{"compound": "TiZrC", "space_group": "R-3m", "method": "HSE06", "calculated bandgap [eV]": 0.00}
{"compound": "Cd2SSe", "space_group": "Pmc21", "method": "HSE06", "calculated bandgap [eV]": 1.83}
{"compound": "Ta3AlB8", "space_group": "P6/mmm", "method": "HSE06", "calculated bandgap [eV]": 0.00}
{"compound": "CoAsO4", "space_group": "C2/m", "method": "r2SCAN+D3(BJ)", "calculated bandgap [eV]": 1.93}
{"compound": "CdSe", "space_group": "P42/mnm", "system": "using the CdS cell parameters", "experiment": "unstrained CdSe (phase not stated): band gap = 1.74 eV (direct, approximate)", "method": "PBEsol", "calculated bandgap [eV]": 0.86}
{"compound": "Al4Se3S3", "space_group": "Cm", "system": "+0.5% uniaxial strain parallel to [001]", "method": "HSE06+D3(BJ)", "calculated bandgap [eV]": 2.24}
{"compound": "V3Ni2", "space_group": "I4/mmm", "system": "-1% uniaxial strain parallel to [001]", "method": "PBEsol", "calculated bandgap [eV]": 0.00}
{"compound": "Y2AlSi2", "space_group": "Immm", "system": "biaxially strained by -0.5% in the (001) plane", "method": "r2SCAN", "calculated bandgap [eV]": 0.00}
{"compound": "α-GeSe", "space_group": "Pnma", "system": "-1.5% (001) biaxial strain, out-of-plane dimension fixed", "experiment": "unstrained GeSe (Pnma): band gap = 1.0 eV (single crystal, optical absorption)", "method": "r2SCAN", "calculated bandgap [eV]": 0.93}
{"compound": "YNiZn4", "space_group": "P-6m2", "method": "HSE12s", "calculated bandgap [eV]": 0.00}
{"compound": "Ag2HgSiS3Se", "space_group": "Cm", "method": "evGW0@PBEsol", "calculated bandgap [eV]": 1.11}
{"compound": "ZrCuGa5", "space_group": "P4/mmm", "method": "r2SCAN", "calculated bandgap [eV]": 0.00}
{"compound": "Sb2S2Se", "space_group": "R-3m", "system": "under 3 GPa", "experiment": "Sb2S2Se (alloy, Pnma): band gap = 1.42 eV (film, optical transmission)", "method": "r2SCANh", "calculated bandgap [eV]": 0.77}
{"compound": "ZnWO4", "space_group": "I41/a", "method": "rVV10", "calculated bandgap [eV]": 1.96}
{"compound": "SrCaSn2O6", "space_group": "Imm2", "method": "TASK", "calculated bandgap [eV]": 3.65}
{"compound": "Li3BrICl", "space_group": "Cc", "system": "biaxially strained by +1.5% in the (100) plane", "method": "r2SCANh", "calculated bandgap [eV]": 5.64}